According to r2SCAN, K2PbRh2O6 (C2/m) has an electron density-of-states effective mass of 0.85 m₀, a N_c at 300 K of 2e+19 cm⁻³, an energy distance from the lowest conduction band to the next of 0.98 eV, an effective mass of a hole (m*_h) of 4.5 m₀, a hole DOS effective mass of 8.2 m₀ and an effective DOS N_v (T = 300 K) of 5.8e+20 cm⁻³.
According to r2SCAN, ErAcO3 (Pnma) has a ΔE_f of -3.81 eV/atom.
According to r2SCAN, La3CO2 (Fddd) has a DOS at the Fermi level of 0.24 per eV per atom.
According to r2SCAN, Cr3NiP2 (Pmc2_1) has a number of electrons in occupied 3d states per Cr atom of 5.2, an occupied Cr 3d band center relative to the Fermi level of -2.34 eV, a number of electrons in occupied 3d states per Ni atom of 8.8, an occupied Ni 3d band center relative to the Fermi level of -2.74 eV, a number of electrons in occupied 3p states per P atom of 3.8 and an occupied P 3p band center relative to the Fermi level of -5.25 eV.
At the r2SCAN level, AlTi3S6 (C2/c) shows a magnetization M of 0.00 μB per atom.
According to r2SCAN, NaSb5O8 (P-1) has a shear modulus μ of 16.2 GPa, a Young's modulus of 39.5 GPa, a Poisson's coefficient ν of 0.22, a density of 5.21 g/cm3, a bulk modulus −V(∂P/∂V) of 19.2 GPa and a universal anisotropy index (5G_V/G_R + K_V/K_R − 6) of 2.4. Experiment gives it a density of 5.36 g/cm³.
At the r2SCAN+rVV10 level, C6H3FeN2O5 (C2/c) shows an elastic stiffness constant C11 of 47.9 GPa, an elastic stiffness constant C12 of 44.8 GPa, an elastic stiffness constant C13 of 37.8 GPa, an elastic stiffness constant C22 of 83.3 GPa, an elastic stiffness constant C23 of 15.3 GPa and an elastic stiffness constant C33 of 54.8 GPa.
According to r2SCAN+U, CaFe3(CO3)4 (R3) has a principal EFG component V_zz at the Ca site of -1.57 ×10²¹ V/m², an asymmetry parameter of the electric field gradient at Ca of 0.00, a Ca quadrupolar coupling constant C_Q (absolute value) of 1.55 MHz, a maximum calcium nuclear quadrupole resonance (NQR) frequency of 0.331 MHz, a principal EFG component V_zz at the Fe site of 19.1 ×10²¹ V/m² and an asymmetry parameter of the electric field gradient at Fe of 0.18.
According to r2SCAN, omega-Zr (P6/mmm) has a real dielectric function ε_1(633 nm) of 3.4 and an optical dielectric constant (imaginary part, 633 nm) of 26.
At the r2SCAN shifted to the HSE06 gap level, Na5CmO4 (Immm) shows a zero-frequency electronic refractive index of 1.78, a high-frequency dielectric constant of 3.17, an optical constant n at 589 nm of 1.84, a double refraction at long wavelengths of 0.068, a birefringence Δn at 589 nm of 0.086 and a threshold energy for direct absorption of 1 per micrometer of 2.86 eV.
According to HSE06, spinel cobalt chromite has a calculated electronic band gap of 3.88 eV. In experiments on CoCr2O4 (Fd-3m), the band gap is 2.5 eV (single crystal, 10 K, optical conductivity onset from reflectivity).
At the r2SCAN level, Co5IrPt6 (Immm) shows a magnetization of 0.95 T and a spin polarization ratio at the Fermi level of -41 %.
At the r2SCAN+U+rVV10 level, Rb2CeCuCl8 (P-1) shows an energy above the convex hull of 62 meV per atom and a density of 3.01 g/cm3.
At the r2SCAN level, MgZr6Zn2 (C2/m) shows a width of the photon-energy range with hyperbolic dispersion of 0.00 eV and an average interband ε₂ between 800 and 2500 nm of 49.
According to r2SCAN+rVV10, BiInS (Pnma) has an average net Bader charge per Bi atom of 0.03 e, an average net Bader charge per In atom of 0.96 e and an average net Bader charge per S atom of -0.99 e.
At the HSE06 level, C19H16ClNO3 (P2_1) shows a calculated electronic band gap of 3.15 eV.
At the r2SCAN+rVV10 level, Rb5YO4 (Pmmn) shows an avg. Bader vol. (Rb) of 27.4 Å^3, an avg. Bader vol. (Y) of 16.2 Å^3 and an avg. Bader vol. (O) of 21.8 Å^3.
According to r2SCAN shifted to the HSE06 gap, Ca5Cu2N4 (P4/ncc) has a zero-frequency electronic refractive index of 2.51, a high-frequency dielectric constant of 6.28, an optical constant n at 589 nm of 2.65, a double refraction at long wavelengths of 0.197, a birefringence Δn at 589 nm of 0.504 and a threshold energy for direct absorption of 1 per micrometer of 1.27 eV.
According to r2SCAN, LaY2In (P4/mmm) has a volume of 31.2 Å3/atom.
At the r2SCAN level, FeRh6Cu (P4/mmm) shows a m(Fe) of 3.38 Bohr magnetons and a m(Cu) of 0.12 Bohr magnetons.
At the r2SCAN+rVV10 level, Na3PaHf2Te6 (P-1) shows a Hf–Te nearest-neighbor distance of 2.87 Å, a Pa–Te nearest-neighbor distance of 3.08 Å and a Na–Te nearest-neighbor distance of 3.09 Å.
At the r2SCAN level, TlErMo2O8 (P-3m1) shows an electron effective mass of 1.70 m₀.
At the r2SCAN level, Ti6PdN (P-1) (remark: metallic, and in good metals electrons carry most of the heat) shows a B/G of 2.24, a compressional wave velocity of 6.26 km/s, a shear-wave speed c_s of 3.31 km/s, a mean sound speed of 3.70 km/s, a Debye characteristic temperature of 446 K and a minimum phonon thermal conductivity of 1.2 W m⁻¹ K⁻¹.
According to r2SCAN, VCuSb (P4/nmm) has a V–Cu nearest-neighbor distance of 2.69 Å and a Cu–Sb nearest-neighbor distance of 2.70 Å.
At the r2SCAN level, AuGeSi (Pmm2) shows a calculated electronic band gap of 0.00 eV.
According to r2SCAN, MgRhP (Pnma) has an avg. Bader vol. (Mg) of 5.5 Å^3, an avg. Bader vol. (Rh) of 19.4 Å^3 and an avg. Bader vol. (P) of 19.3 Å^3.
According to r2SCAN, MgNi2Si2 (I4/mmm) has a plasma frequency of 5.42 eV, a Fermi-surface rms average of v_F of 5.76 ×10⁵ m/s, a resistivity–mean free path product (ρλ) of 10.0 ×10⁻¹⁶ Ω m², a minimum plasma energy ħω_p of 5.37 eV, an ω_p,max of 5.53 eV and a ρλ product along the best axis of 9.72 ×10⁻¹⁶ Ω m².
According to r2SCAN+U shifted to the HSE06 gap, Mn2Fe3Sb(PO4)6 (R3) has a n_⊥c (λ = 589 nm) of 1.77 and a n_c(589 nm) of 1.80.
According to HSE06, Cs2UIBr5 (I4mm) has a max. abs. magnetic moment per U atom (within atomic spheres) of 1.94 Bohr magnetons.
According to r2SCAN+rVV10, KLiAg2Cl6 (P1) has a ΔE_f of -1.22 eV/atom.
According to r2SCAN, PdCu2Au (P4/mmm) has a colour parameter L* of 83, a CIE 1976 a* coordinate of 0.00, a b* of 6 and a C* (CIELAB color) of 6.
According to r2SCAN+rVV10, BaSn2Sb2 (R-3m) has a Ba-5d N(E_F) per eV per Ba atom of 0.003, a Sn-5s N(E_F) per eV per Sn atom of 0.004, a Sn-5p N(E_F) per eV per Sn atom of 0.005, a Sb-5s N(E_F) per eV per Sb atom of 0.002 and a Sb-5p N(E_F) per eV per Sb atom of 0.008.